Q: What does SG4 give for Al-site Zn in PtPdAl (Pnma, no. 62) (1 out of 8)?
A: The substitution energy is 1.2 eV.

Task: estimate the HISS result for a Hf$_4$In$_2$BN(10-10) slab (P-3m1, no. 164) (14.4 Å thick film).
Answer: calculated electronic band gap 0.0 eV

Task: estimate the r2SCAN meta-GGA result for the (100) surface of Au3Ag5 (I-4m2) (4.1 Å film).
Answer: nearest-neighbor distance averaged over all atoms 2.833 Å, slab thickness between the outermost nuclei 2.419 Å and shortest interatomic distance d$_{min}$ 2.803 Å

Q: What does r2SCAN meta-GGA give for MgCN2 (R-3m)?
A: The lattice parameter a is 13.06 Å and the unit-cell edge length c is 14.12 Å.
Experiment gives it a = 3.273, c = 14.128 Å (powder X-ray diffraction).

Task: estimate the vdW-DF-C09 result for a neutral O vacancy (next to 1 Sc and 1 Ti) in Ba3ScTi2O9 (P-3m1) (30-atom cell).
Answer: density of states within about 0.4 eV of the Fermi energy 0.000 states/eV per atom and maximum atom-resolved spin moment 0.000 μ_B

Q: What does r2SCAN meta-GGA give for Sb-site Pb in Ba$_6$PtSb$_2$ (P31m, no. 157) (1 out of 6)?
A: The density of states within about 0.4 eV of the Fermi energy is 0.840 states/eV per atom.

Task: estimate the HISS result for Pt-site Au in Nb$_2$Mn$_3$Pt (R-3m, no. 166) (1 out of 4).
Answer: density of states within about 0.4 eV of the Fermi energy 0.554 states/eV per atom

Task: estimate the HISS result for Rb$_2$Cu$_2$TiTe$_4$ (C222, no. 21).
Answer: calculated largest gap near E$_F$ 1.737 eV and calculated energy of the lowest unoccupied state relative to the highest occupied state 1.737 eV

Q: What does HSE06 hybrid DFT give for the (110) surface of NiAlS2 (I-42d) (7.3 Å film)?
A: The net spin moment is 0.2 μB per atom.

Q: What does N12 give for VIn15 (Immm) (close pair)?
A: The density of states within about 0.4 eV of the Fermi energy is 0.570 states/eV per atom, the spin polarization near the Fermi level is 10.93 %, the net spin magnetic moment per cell is 4.754 μ_B and the maximum atom-resolved spin moment is 2.093 μ_B.

Task: estimate the r2SCAN meta-GGA result for Th$_2$Fe$_{17}$H$_3$ (R-3m, no. 166).
Answer: density of states within about 0.4 eV of the Fermi energy 0.575 states/eV per atom, spin polarization near the Fermi level -45.06 % and maximum atom-resolved spin moment 2.716 μ_B

Q: What does DFT (PBEsol) give for Fe-site Mn (site 1 of 4) in Fe$_7$PtNi$_6$ (P4/mmm, no. 123) (x_Mn = 7.14%)?
A: The density of states within about 0.4 eV of the Fermi energy is 0.895 states/eV per atom, the spin polarization near the Fermi level is -23.02 %, the net spin magnetic moment per cell is 44.78 μ_B and the maximum atom-resolved spin moment is 2.689 μ_B.

Q: What does DFT (PBEsol) give for the (10-10) surface of Sr2YS3 (P-3m1) (10.5 Å film)?
A: The density of states within about 0.2 eV of the Fermi energy is 0.432 states/eV per atom.

Q: What does HSE06 hybrid DFT give for Hf substituting for Gd in Gd2Ti2O7 (Fd-3m) (1 in 8)?
A: The calculated largest gap near E$_F$ is 3.930 eV, the calculated energy of the lowest unoccupied state relative to the highest occupied state is 0.465 eV, the net spin magnetic moment per cell is 48 μ_B and the maximum atom-resolved spin moment is 6.923 μ_B.
Measurements on undoped Gd2Ti2O7 (cubic pyrochlore, Fd-3m) find a band gap of 3.5 eV.

Q: What does TM give for YScGe$_2$ (Pmc2$_1$, no. 26)?
A: The density of states within about 0.4 eV of the Fermi energy is 0.494 states/eV per atom.

Task: estimate the HSE06 hybrid DFT result for a neutral O interstitial defect in NbPt$_8$ (I4/mmm, no. 139) (27-atom simulation cell, Pt-rich chemical potentials) (remark: doubtful: it includes the strain energy of another functional's geometry).
Answer: ΔE$_f$ 2.0 eV

Task: estimate the SevenNet-0+D3(BJ) (machine-learned potential) result for Mg$_6$S$_5$Se (C2/m, no. 12).
Answer: volume 18 Å³/atom

Q: What does DFT-LDA give for C-site P in Sc$_5$C (R-3m, no. 166) (1 out of 4) (remark: doubtful: it includes the strain energy of another functional's geometry)?
A: The substitution energy is -0.8 eV.

Task: estimate the B3LYP result for F-site Cl in strontium hydride fluoride (P4/nmm, no. 129) (1 out of 8).
Answer: calculated largest gap near E$_F$ 4.472 eV and calculated energy of the lowest unoccupied state relative to the highest occupied state 4.472 eV

Q: What does HSE06 hybrid DFT give for AlSn$_{11}$Ge$_{16}$Te$_{28}$ (Cm, no. 8)?
A: The calculated energy of the lowest unoccupied state relative to the highest occupied state is 0.000 eV.

Q: What does r2SCAN+D3(BJ) give for KIrS$_2$ (R-3m, no. 166)?
A: The enthalpy of formation is -1.0 eV atom⁻¹.

Q: What does r2SCAN+rVV10 give for a neutral missing S atom (site 5 of 5) in W$_3$MoS$_5$Te$_3$ (Pm, no. 6) (24-atom host supercell) (remark: doubtful)?
A: The net spin magnetic moment per cell is 0.125 μ_B and the maximum atom-resolved spin moment is 0.135 μ_B.

Q: What does rVV10 give for HfPt4S4Se6 (C2/m)?
A: The calculated electronic band gap is 0.0 eV.

Q: What does r2SCAN meta-GGA give for a PbSnSe$_2$(100) slab (Cmmm, no. 65) (10.6 Å thick film)?
A: The nearest-neighbor distance averaged over all atoms is 2.906 Å, the slab thickness between the outermost nuclei is 8.704 Å and the shortest interatomic distance d$_{min}$ is 2.803 Å.